First-principles data

## HfSe2 [R-3m]
HSE06+D3(BJ) results
calculated band gap: 1.03 eV
measured: HfSe2 (CdI2-type layered hexagonal, P-3m1): band gap = 1.22 eV (single crystal, 300 K, optical absorption)